Calculations on the (110) surface of MgScRhPt (space group F-43m) (8.9 Å film) with MS-B86bl (remark: doubtful) yield a density of states within about 0.2 eV of the Fermi level of 0.372 states/eV per atom.

With DFT-PBEsol, we obtain for a tellurium substitutional on phosphorus in La8NP3S3 (space group R-3m, No. 166) (1 out of 6) a density of states within about 0.4 eV of the Fermi level of 0.615 states/eV per atom.

With DFT-PBEsol, we obtain for Co6Fe3Ni4Pd2 (space group Cm, No. 8) a volume of 11 Å³ per atom.

With PET-OMat-S (machine-learned potential), we obtain for an antimony substitutional on germanium (site 2 of 5) in Ge5Sn2 (space group P-1, No. 2) (1 out of 20) a substitution energy of 0.4 eV.

With DFT-PBEsol, we obtain for Na4OBr2 (space group I4/mmm) a density of 2.964 g/cm³, a mean distance to the nearest neighbour of 2.445 Å, a lattice constant a of 4.495 Å, a lattice constant c of 14.85 Å and a mean distance from Na to its nearest neighbour of 2.258 Å. In experiments on it, a = 4.521, c = 14.908 Å (diffraction).

With DFT-HSE06, we obtain for a slab cut parallel to the (100) plane of CdPb4Te5 (slab thickness ca. 8 Å, Miller indices {322} in the underlying cubic lattice, Se substitution at the outermost Te positions) an ionization potential of 4.8 eV.

Calculations on a neutral rhodium vacancy (site 3 of 3) in IrRh2W (space group Amm2, No. 38) (32-atom supercell) with HISS yield a density of states within about 0.4 eV of the Fermi level of 0.415 states/eV per atom.

Calculations on Pb3SSe3Sn(010) surface (space group Cm, No. 8) (film thickness 8.5 Å) with DFT-r2SCAN yield an electron affinity of 3.3 eV.

With r2SCAN+D3(BJ), we obtain for Hf2S8SnTi (space group C2/m, No. 12) a hole mass (harmonic mean over directions) of 0.888 m_e.

With DFT-HSE06, we obtain for As substituting for Se (next to 3 Cu and 1 Mn) in Cu6MnWSe8 (space group P-4m2) (1 in 16) a calculated gap between filled and empty levels of 0.174 eV, a net spin moment of the cell of 5 μB and a largest spin moment on one atom of 3.867 μB.

Calculations on Ca2IrMg3 (space group P63/mmc, No. 194) with DFT-r2SCAN yield a lattice constant a of 5.929 Å and a lattice constant c of 9.169 Å.

Calculations on a neutral Se vacancy (site 3 of 3) in Ga2SeS (space group Cm) (36-atom cell) with r2SCAN+D3(BJ) yield a mean outward shift of the defect site's first shell of neighbours of -0.285 Å and a largest shift of a host atom of 0.355 Å.